DFT results

Calculations on Fr2CdTe2 (Ibam) with r²SCAN yield a volume of 48 A^3/atom.
With PET-MAD-S 1.6+D3(BJ) (machine-learned potential), we obtain for YLuGa2Te6 (Cm) a volume of 33 A^3/atom.
With r2SCAN+D3(BJ), we obtain for In4AlP4As (Imm2) (-1.5% biaxial strain in the (010) plane) a volume of 24 A^3/atom.
Experimentally, unstrained MoNi4 (I4/m) has a volume of 11.66 Å³/atom (diffraction). Calculations on MoNi4 (I4/m) (-3% biaxial strain in the (001) plane) with HSE yield a volume of 11 A^3/atom.
Calculations on Mg2La3Ag (P4/mmm) with optB88-vdW yield a volume of 30 A^3/atom.
With r2SCAN+rVV10, we obtain for NbSbO5 (P4/n) a volume of 13 A^3/atom.
With r²SCAN, we obtain for CeIrSi3 (I4mm) (remark: doubtful) a volume of 18 A^3/atom.
Calculations on Mg3Y6Cu2Ni (Cmmm) (-0.5% biaxial strain in the (010) plane) with PET-OMat-S (machine-learned potential) yield a volume of 24 A^3/atom.